Simulation summary

When PbIBr (P4/nmm) is calculated with DFT-PBE (remark: without LO-TO splitting), the highest Γ-point phonon frequency is 109 cm^-1. As measured, SnO (romarchite, P4/nmm) has a formation enthalpy of -285.9 kJ/mol. We ran DFT (LDA) on tin monoxide (Cmc21) (remark: doubtful: it relaxed to a cell whose proportions differ from the given one's by over 8%) and found that its formation enthalpy is -1.40 eV/atom. We ran DFT (r2SCAN) on ordered Ga0.75Al0.25Sb0.5As0.5 (Pmm2) (biaxial ε∥ = +1%, (100) plane) and found that its V/N is 26.2 Å³/atom. When unstrained Si (Fd-3m) is measured, the volume is 20.02 Å³/atom (298 K, diffraction). When 2H-silicon (uniaxial strain ∥ [1-100]: +1%) is calculated with PW91, the V/N is 20.6 Å³/atom. When InGaP2 (Pmn21) (-0.75% biaxial strain in the (001) plane) is calculated with DFT-PBE, the maximum first-shell In–neighbour separation r_max is 2.572 Å and the εzz (z normal to the (001) plane) is 0.706 %. As measured, AgGaSSe (alloy, I-42d) has a band gap of 2.33 eV (nanostructure, UV-vis absorption edge extrapolation). When AgGaSSe (C2) (C2-ordered) is calculated with DFT-PBE, the calculated Eg is 0.50 eV. When Zr2Ta3C5 (zirconium tantalum carbide) (R-3m) is calculated with SCAN, the near-Fermi-level density of states (DOS, window half-width ≈ 0.2 eV) is 0.252 states/eV per atom. We ran AM05 on Pb3STe2 (I4/mmm) and found that its V/N is 31.2 Å³/atom.